Task: estimate the r2SCAN+D3(BJ)-ATM result for tetragonal Ga2ZnGeN4 (space group I-4, #82).
Answer: heat of formation -0.51 eV/atom

Task: estimate the r²SCAN result for trigonal Ru3ZrSi2 (ruthenium zirconium silicide) (space group P-3m1, #164).
Answer: volume per atom 14.0 Å³ per atom

Q: What does r²SCAN give for tetragonal AuSn intermetallic (space group I4/mmm, #139)?
A: The volume per atom is 23.0 Å³ per atom.
Experimentally, AuSn (P63/mmc) has a volume of 22.35 Å³/atom (diffraction).

Q: What does r²SCAN give for monoclinic In2AlGaAs2Sb2 (space group Pm, #6) (+1.5% equibiaxial strain in (001))?
A: The wavenumber of the lowest-lying optical phonon at the Brillouin zone centre (negative if imaginary) is 45.34 cm⁻¹.